monoclinic Au4Ag4GaSn [#5] by PET-MAD-S 1.6 (machine-learned potential) => cell volume per atom 18 Å³/atom
triclinic tantalum diphosphide [#2] by MACE-MPA-0 (machine-learned potential) => cell volume per atom 16 Å³/atom
monoclinic AgGaSeSO8 [#8] by DFT (r2SCAN) => cell volume per atom 13 Å³/atom
orthorhombic Ir3RuO8 [#71] by MACE-MPA-0 (machine-learned potential) => cell volume per atom 11 Å³/atom
triclinic Li2Sc2Ti3RuO12 [#1] by SevenNet-l3i5 (machine-learned potential) => cell volume per atom 10 Å³/atom
tetragonal TbRu2P2 [#139] by DFT (PBEsol) => cell volume per atom 15 Å³/atom
tetragonal TiCo8 [#139] by EAM (force field) => cell volume per atom 12 Å³/atom
YVO4 [I41/amd] by WC => cell volume per atom 13 Å³/atom; vs measured: volume = 13.28 Å³/atom (diffraction)
triclinic Ba4SnGe3O12 [#1] by DFT (r2SCAN) => cell volume per atom 17 Å³/atom
Sc2HfRu3 [P4/mmm] by DFT (r2SCAN) => cell volume per atom 16 Å³/atom
rhombohedral KInF3 [#148] by hybrid DFT (HSE06) => cell volume per atom 19 Å³/atom
monoclinic CoCu3 [#12] by MEAM (force field) => cell volume per atom 12 Å³/atom
orthorhombic BaPbSr2Hf2S8 [#38] by HISS => cell volume per atom 26 Å³/atom
monoclinic BiIn2Sb3Te9 [#8] by HSE06+D3 => cell volume per atom 32 Å³/atom
monoclinic Sr2ZnGa2 [#12] by DFT (r2SCAN) => cell volume per atom 26 Å³/atom
TiFePt2 [I4/mmm] by DFT (PBEsol) => cell volume per atom 14 Å³/atom
Ag2ZnF5 [Cmcm] by DFT-LDA => cell volume per atom 15 Å³/atom
tetragonal TiNb5W2Co4 [#139] by DFT (r2SCAN) => cell volume per atom 15 Å³/atom
monoclinic Si8GeCSn6 [#8] by DFT (PBEsol) => cell volume per atom 24 Å³/atom
cubic Cu3IrIn8 [#221] by PET-MAD-S 1.6 (machine-learned potential) => cell volume per atom 21 Å³/atom
tetragonal W2Pt6CuAg3 [#107] by DFT (r2SCAN) => cell volume per atom 16 Å³/atom
Sc2AlN3 [I4/mmm] by PET-OMat-S+D3(BJ) (machine-learned potential) => cell volume per atom 10 Å³/atom
monoclinic LaInZnTe2Se [#6] by MACE-MPA-0 (machine-learned potential) => cell volume per atom 35 Å³/atom
tetragonal NiAu2Zn3 [#123] by HISS => cell volume per atom 14 Å³/atom